Calculated properties

Compound, Symmetry, System, Method, Remark, Result, lab value
La2O4Zn, I4/mmm, -, BEEF-vdW, -, calculated smallest direct gap 1.877 eV, -
indium sesquioxide, Pnnm, -, r²SCAN, -, calculated smallest direct gap 1.234 eV, "In2O3 (cubic bixbyite, Ia-3): optical gap = 3.75 eV"
wurtzite beryllium telluride, -, "+1.5% (11-20) biaxial strain, out-of-plane dimension fixed", vdW-DF3-opt1, -, calculated smallest direct gap 2.733 eV, unstrained BeTe (F-43m): smallest direct gap = 4.2 eV
AuCsO2, C2/m, -, HSE06, -, calculated smallest direct gap 2.979 eV; median energy of the optical transitions 8.316 eV, -
InSbSe3, Cmc21, +3% strain applied along the [100] axis, rVV10, doubtful: the gap is so narrow that the bands may be crossed or inverted, calculated smallest direct gap 0.667 eV, unstrained InSbSe3 (Pnma): band gap = 0.92 eV (optical measurement)
MgCd3S4, R3m, -3% biaxial strain in the (10-10) plane, HSE06, -, "calculated smallest direct gap 2.408 eV; energy relative to the unstrained cell 11.96 meV/atom; mean in-plane stress, positive in tension -2.561 GPa", -
Al4As3In2P3, P3m1, (0001)-plane biaxial strain: +2%, vdW-DF3-opt1, -, calculated smallest direct gap 0.831 eV, -
ordered FrBa0.5Sr0.5F3, Fm-3m, (111)-plane biaxial strain: -1%, HISS, -, "calculated smallest direct gap 8.405 eV; energy relative to the unstrained cell 0.685 meV/atom; mean in-plane stress, positive in tension -0.466 GPa", -
3R-tungsten disulphide, R3m, (0001)-plane biaxial strain: -2.4%, r2SCAN+D3(BJ), -, calculated smallest direct gap 2.347 eV, "unstrained WS2 (3R, R3m): smallest direct gap = 2.06 eV (77 K, A exciton transition energy, exciton binding not added)"
BGaP2, R3m, +3% strain applied along the [1-100] axis, HSE06+D3(BJ), -, calculated smallest direct gap 1.763 eV, -
HfSSe, P3m1, (0001)-plane biaxial strain: -1%, rVV10, -, calculated smallest direct gap 0.916 eV, -
AsAuKRb, Ama2, -, HSEsol+SOC, -, calculated smallest direct gap 1.425 eV, -
germanium(IV) sulfide, P3121, (0001)-plane biaxial strain: +1.5%, PBEsol+SOC, -, calculated smallest direct gap 1.901 eV, -
silver aluminum disulfide, P-4m2, lattice fixed to that of AgAlSe2, ωB97X, -, calculated smallest direct gap 6.892 eV, "unstrained AgAlS2 (chalcopyrite, I-42d): band gap = 3.13 eV"
Rb2Li2PtO4, C2/m, on the lattice of K2Li2PtO4, HSE06, -, calculated smallest direct gap 3.198 eV, -
Hf2PtSe3Te3, Cm, "-3% strain along [010], no Poisson relaxation", rVV10, -, calculated smallest direct gap 0.279 eV, -